Crystal  Symmetry  Case  Functional  Remark  Result  observed
Zr7Au  P4/mmm  -  mBEEF  -  volume per atom 21.5 A^3/atom  -
GaAlIn2PAs3  Pmm2  -  r2SCAN meta-GGA  -  volume per atom 24.8 A^3/atom  -
Mn2Ge3S2Se3  R3m  at a pressure of 0.5 GPa  HSE06 hybrid DFT  -  largest single-site spin moment (m_max) 4.633 μ_B  -
TaVNi2Al2  P-4m2  -  vdW-DF3-opt2  -  VRH shear modulus G 79.08 GPa; aggregate Young's modulus Y (VRH) 203.3 GPa; single-crystal elastic constant C11 264.8 GPa; single-crystal elastic constant C12 106.2 GPa; single-crystal elastic constant C13 102.0 GPa; single-crystal elastic constant C33 269.1 GPa  -
Ba2LaLuPd4P4  C2/m  -  DFT (PBEsol)  -  theoretical bandgap energy 0.00 eV  -
Bi4S4I3Cl  P3m1  -  rVV10  -  single-crystal elastic constant C44 8.35 GPa; largest normal-mode wavenumber at the simulation cell's Brillouin-zone center 233.3 1/cm; mixing enthalpy with respect to P3m1 BiSCl and P3m1 BiSI 4.695 meV per atom; polycrystalline Poisson's ratio ν (Hill average) 0.291  -
K2Li2ZrTe4  C222  -  r2SCAN meta-GGA  -  theoretical bandgap energy 1.80 eV  -
YSeF  P6_3mc  -  SCAN  -  theoretical direct gap Eg,dir 3.158 eV  -
AgCu2AlS4  I-42m  -  DFT-LDA  doubtful: it includes the strain energy of another functional's geometry  formation energy per atom -0.57 eV atom⁻¹  -
VGa  Cmcm  (001) biaxial strain, ε∥ = +1.5%, ε⊥ = 0  DFT (PBEsol)  without LO-TO splitting  highest-frequency Γ mode without LO–TO splitting 297 1/cm  -
tetragonal zircon BiVO4  I4_1/amd  +1.6% (001) biaxial strain  DFT-LDA  -  volume per atom 14.4 A^3/atom  unstrained BiVO4 (I41/amd): volume = 14.63 Å³/atom (diffraction)
GeSi4C5  I-4  -  PET-OMAD-S+D3(BJ) (machine-learned potential)  without LO-TO splitting  highest-frequency Γ mode without LO–TO splitting 856 1/cm  -